Crystal	Space group	Case	Theory	Remark	Result	measured
Bi2Sb2STeSe4	Pm	-	PBE+D3(BJ)	-	lattice constant a 7.112 Å; lattice constant b 4.096 Å; lattice constant c 9.848 Å; density 6.791 g/cm³; mean distance to the nearest neighbour 2.830 Å; β of the conventional cell 104.3 °	-
PtCuSn2	P-3m1	(11-20) facet, film thickness 8.2 Å	MACE-MPA-0 (machine-learned potential)	-	surface energy 0.80 J/m²	-
wurtzite CuCl	P63mc	(11-20) facet, film thickness 3.7 Å	SevenNet-l3i5 (machine-learned potential)	-	surface energy 0.01 J/m²	-
SrPd2Ge2	I4/mmm	(100) facet, film thickness 4.4 Å	WC	-	density of states within about 0.2 eV of the Fermi level 0.592 states/eV per atom	-
In2Ga4AsSb5	Pm	-	LDA	doubtful: it includes the strain energy of another functional's geometry	formation energy -0.10 eV per atom	-
HfTaC2	R-3m	-	r2SCAN	-	lattice constant a 3.208 Å; lattice constant c 15.77 Å; density 13.59 g/cm³; mean distance to the nearest neighbour 2.258 Å; shortest distance between two atoms 2.245 Å	Ta0.5Hf0.5C (alloy, rock salt, Fm-3m): density = 13.6 g/cm³ (X-ray diffraction)
Sb2As2Se3Te3	Cm	point defect Va_Sb⁰ (site 1 of 2), 30-atom host supercell, chemical potentials taken from the elemental phases	PBE+D3(BJ)	-	formation energy 1.94 eV	-
ST12 Ge	-	(001) facet, hydrogen-terminated film, 8.8 Å thick	HSE06@PBE	-	ionization potential 5.47 eV	-
arsenopyrite FeAsS	-	(010) facet, film thickness 14.0 Å	LDA	doubtful	electron affinity 4.91 eV	-
WN	P63/mmc	(10-10) facet, film thickness 9.8 Å	PBEsol	-	density of states within about 0.4 eV of the Fermi level 0.466 states/eV per atom	-
KBiS2	R-3m	-	HSE06	-	theoretical widest gap near the Fermi level 2.216 eV; theoretical gap between filled and empty levels 2.216 eV	optical gap = 1.55 eV (at room temperature, by diffuse reflectance, on a powder)
Hg	Im-3m	(001) facet, film thickness 3.8 Å	PBE	-	surface energy 0.07 J/m²	-
Ca2Mg2HfScGe4	Amm2	-	PBEsol	-	mean distance from Sc to its 6 nearest neighbours 2.895 Å	-
TaMoS3Te	P3m1	point defect Ta_i⁰, 24-atom host supercell, chemical potentials taken from the elemental phases	LDA	doubtful: it includes the strain energy of another functional's geometry	formation energy -0.73 eV	-
Au3In	Pmmn	(100) facet, film thickness 4.7 Å	PET-OMAD-S (machine-learned potential)	-	surface energy 0.78 J/m²	-
InGa2Al2Sb5	R3m	(11-20) facet, film thickness 8.9 Å	r2SCAN	-	electron affinity 3.94 eV	-